PBE run on TiSnSe4, nanosheet finished: work function = 5.9 eV
r2SCAN run on ordered In0.5Ga0.5P (space group Pmn2_1) finished: mean electron effective mass = 0.10 m_e; vs observed: In0.5Ga0.5P (alloy, F-43m): electron mass 0.092 m_e (film, optically detected cyclotron resonance)
RPBE run on vanadium(III) nitride (space group P6_3/mmc), +1% biaxial strain in (0001), no Poisson relaxation finished: density of states within about 0.2 eV of the Fermi level = 0.396 states/eV per atom, mean Fermi velocity = 2.804 10⁵ m/s
PBE run on strontium zirconium trioxide (space group Pm-3m), lattice fixed to that of SrTiO3 finished: mean electron effective mass = 0.45 m_e
PBEsol run on Li4C2PN3 (space group Amm2), +2.4% uniaxial deformation along [001], cell otherwise fixed finished: mean distance to the nearest neighbour = 1.615 Å, shortest distance from C to its first shell of neighbours = 1.218 Å, longest distance from C to its first shell of neighbours = 1.247 Å
PBEsol run on LiBiH6 (space group R-3) finished: bulk modulus = 20 GPa
LAK run on H2PbRu2As2O10 (space group C2/m) (remark: not the ground state) finished: largest spin moment on one atom = 0.850 μB
PET-MAD-S 1.6 (machine-learned potential) run on B31 nickel monosilicide, +2% biaxial strain in (001), no Poisson relaxation finished: energy relative to the unstrained cell = 10.99 meV/atom, mean in-plane stress, positive in tension = 7.054 GPa
MACE-MPA-0 (machine-learned potential) run on Ag2HfWS6 (space group R3) finished: lowest optical phonon at the zone centre (negative if imaginary) = 13.05 cm⁻¹
LDA run on PbP (space group Fm-3m), at 4 GPa finished: density of states within about 0.2 eV of the Fermi level = 0.335 states/eV per atom, mean Fermi velocity = 13.87 10⁵ m/s
rigid-ion Morse (force field) run on SnGe2O6 (space group C2/c) (remark: without LO-TO splitting) finished: highest zone-center phonon frequency = 1026 cm-1
r2SCAN run on CaVAsO6 (space group Cm) (remark: doubtful) finished: hole mass (harmonic mean over directions) = 6.451 m_e
LDA run on ordered Sn0.25Si0.75 (space group Fmm2), +3% uniaxial deformation along [001], cell otherwise fixed (remark: without LO-TO splitting) finished: highest zone-center phonon frequency = 465 cm-1
PET-OMat-S (machine-learned potential) run on molybdic anhydride, nanosheet, +2% in-plane biaxial strain finished: energy relative to the unstrained cell = 6.087 meV/atom, mean in-plane stress, positive in tension = 2.499 N/m
LDA run on Pb3SiS8 (space group R-3m), +1.6% isotropic strain within the (0001) plane finished: strain normal to the (0001) plane = -0.901 %
PBEsol run on Zn2InAlO5 (space group P6_3/mmc), +2% isotropic strain within the (0001) plane finished: energy relative to the unstrained cell = 7.351 meV/atom, mean in-plane stress, positive in tension = 5.023 GPa